Calculated properties

| formula | symmetry | system | functional | remark | heat of formation [eV/atom] | lab value |
|---|---|---|---|---|---|---|
| hR3-CaSi2 | - | started as R-3m (form 1) | DFT (PBEsol) | - | -0.41 | CaSi2 (6-layer polytype, R-3m): formation enthalpy -113.4 kJ/mol (powder, 298 K, Knudsen effusion mass spectrometry and microbalance) |
| La2Co2AlAs | P4mm | - | PW91 | doubtful: it includes the strain energy of another functional's geometry | -0.55 | - |
| AgNO3 | R3c | - | DFT (PBE) | - | -0.33 | AgNO3 (Pbca): formation enthalpy -129.39 kJ/mol (298 K) |
| TiIrNi2Si8 | Cmmm | - | revPBE | doubtful: it includes the strain energy of another functional's geometry | -0.24 | - |
| ordered Ta0.25Nb0.75C | P-6m2 | - | MACE-MPA-0 (machine-learned potential) | - | -0.43 | - |
| Fe2PtPd9 | P4/mmm | - | MACE-MPA-0 (machine-learned potential) | - | -0.08 | - |
| In6P5As | P3m1 | - | PW91 | doubtful: it includes the strain energy of another functional's geometry | -0.25 | - |
| TaNbCN | P3m1 | - | r2SCAN meta-GGA | - | -0.69 | - |